Computed values

Crystal  Space group  Case  Method  Remark  Highest Γ-point phonon frequency [cm⁻¹]  expt.
AlBN2  R3m  [0001] axis strained uniaxially by -0.75%  GGA-PBEsol  without LO-TO splitting  1165  -
LiScCl4  P2/m  -  HSE06+D3  without LO-TO splitting  379  -
LaEuPo2  P4/mmm  -  GGA-PBEsol  without LO-TO splitting  132  -
InGa3P2Sb2  P-4m2  -  HSE  without LO-TO splitting  333  -
GdIr2Ga2  I4/mmm  [001] axis strained uniaxially by -1%  GGA-PBEsol  without LO-TO splitting  274  -
Ca2RhNiZn  Imm2  external pressure of 6 GPa  r²SCAN  without LO-TO splitting  244  -
germanium carbide  P4_2/mnm  keeping the SiC lattice  rev-vdW-DF2  without LO-TO splitting  981  -
YCuAl2  Cmcm  -  GGA-PBEsol  without LO-TO splitting  359  -
ZrVO4  Pc  -  r²SCAN  without LO-TO splitting  750  -
ZrPdIn  P6_3/mmc  -  GGA-PBEsol  without LO-TO splitting  237  -
SrBrI  P4/nmm  -  r²SCAN  without LO-TO splitting  146  -
MoPd3  R-3m  applied [1-100]–[11-20] shear of +2.25%  SevenNet-l3i5 (machine-learned potential)  without LO-TO splitting  225  -
RePt2  Cmcm  -  CHGNet 0.3.0 (machine-learned potential)  doubtful: it relaxed to a cell whose proportions differ from the given one's by over 8%; without LO-TO splitting  159  -
TiSnS2Se2  P-3m1  keeping the TiPtS2Se2 lattice  rVV10  without LO-TO splitting  315  -
InAu2Sb  Pm  +1.5% uniaxial strain along [010], other dimensions held  MACE-MPA-0 (machine-learned potential)  without LO-TO splitting  122  -
Sr2Mg3O5  Immm  -  GGA-PBEsol  without LO-TO splitting  595  -
SrCdOSe  P6_3mc  keeping the BaCdOSe lattice  r²SCAN  without LO-TO splitting  494  -
monoclinic copper germanium sulfide  -  (001) in-plane biaxial strain of -1.5%  PET-OMat-S (machine-learned potential)  without LO-TO splitting  385  -
MgCd2S2Se  Imm2  external pressure of 2 GPa  HSE  without LO-TO splitting  350  -
YTi2N3  P-3m1  on the lattice of YHf2N3  HSE  without LO-TO splitting  456  -
Pb5S2Se2Te  R3m  -  HSE  without LO-TO splitting  223  -
Al2NP  R3m  external pressure of 7.5 GPa  GGA-PBEsol  without LO-TO splitting  679  -
TiSi4C5  I-4  -  GFN1-xTB (tight binding)  without LO-TO splitting  736  -
1T-hafnium disulfide  -  external pressure of 1 GPa  rev-vdW-DF2  without LO-TO splitting  334  HfS2 (P-3m1) at ambient pressure: highest zone-centre phonon = 338 cm⁻¹ (Raman at room temperature)
CdBe3S3Se  Pmm2  [100] axis strained uniaxially by -3%  r²SCAN  without LO-TO splitting  629  -
Al5PAs3Sb  R3m  -  GGA-PBEsol  without LO-TO splitting  427  -
TeSe3O12  P2  +3% shear strain between [001] and [010]  r²SCAN  without LO-TO splitting  780  -
ZrTiTa4Mo6  C2/m  -  r²SCAN  without LO-TO splitting  249  -
AgGa2PSe2  I-4m2  -  r²SCAN  without LO-TO splitting  364  -
SbGaSSe2  R3m  -  HSE06+D3  without LO-TO splitting  416  -
K2GaBiO4  P2/m  -  HSE  without LO-TO splitting  514  -
HfTiGe2C4  P3m1  on the lattice of HfTiSi2C4  GGA-PBEsol  without LO-TO splitting  809  -